DFT results

the copper gallium tin sulfide CuGaSnS4 in I-4, no. 82 was studied in r2SCAN+rVV10, where its net spin moment equals 0.00 Bohr magnetons per atom.

Within r2SCAN, the nickel chromium titanium sulfide NiCrTiS4 in Cm, no. 8 is found to have a ΔEf of -1.09 eV/atom.

NbCu2 intermetallic in P6/mmm, no. 191 was studied in r2SCAN, where its density equals 9.03 g/cm3, its formation energy with respect to competing phases equals -19 meV/atom, its cohesion energy equals 4.75 eV/atom and its electronic DOS g(EF) equals 0.25 per eV per atom.

Within r2SCAN, a (100) slab of manganese scandium oxide MnSc2O4 in Fd-3m, no. 227 (remark: may be polar) is found to have a surface energy γ of 1.59 J/m².

CoAs2O4 in P42/mbc, no. 135 was studied in r2SCAN+U, where its net spin moment equals 0.00 Bohr magnetons per atom.

the chromium vanadium tungsten oxide CrVW2O8 in C2/m, no. 12 was studied in r2SCAN+U, where its B0 equals 243 GPa.

Within HSE06, LiNbO2 in P63/mmc is found to have a theoretical min. direct gap of 2.41 eV.

Within HSE06, the barium zinc oxide Ba2ZnO3 in Pnma, no. 62 is found to have a theoretical min. direct gap of 4.02 eV.

Within r2SCAN+DMFT at 600 K, the cesium vanadium oxide Cs2V4O9 in I-42d, no. 122 is found to have a proportion of states on the magnetic ions at that gap's poorer edge of 86 %.

When CdS (P63mc) is measured, the bulk modulus is 62 GPa. Within r2SCAN, zinc blende CdS is found to have a B0 of 60 GPa.

Experiment gives CdSO4 (Pmn21) a formation enthalpy of -1.612 eV/atom (powder, standard thermochemical table). Within r2SCAN, CdSO4 in F-43m, no. 216 is found to have a ΔEf of -1.36 eV/atom.

Within r2SCAN, a (110) slab of Mn2Co3Al intermetallic in Cmmm, no. 65 is found to have a WF of 4.32 eV.

Within HSE06, ordered In0.5Al0.5Sb in P-4m2, no. 115 is found to have a theoretical energy gap of 1.27 eV.

A (411) slab of cubic Na3PSe4 in I-43m, no. 217 was studied in r2SCAN+rVV10 (remark: may be polar), where its surface energy γ equals 0.51 J/m².

When SrB4O7 (Pmn21) is measured, the formation enthalpy is -3332.6 kJ/mol (orthorhombic, 298 K). Within r2SCAN, SrB4O7 in Pmn21, no. 31 is found to have a ΔEf of -2.82 eV/atom.

Within PBEsol+DMFT at 600 K, the magnesium iridium oxide Mg3IrO6 in R3, no. 146 (double counting: following, bands: pbesol, kelvin: 600) is found to have a minimum of the magnetic-ion character at the VBM and at the CBM (DMFT, 0 if gapless or if the gap is set by a wide band) of 41 %.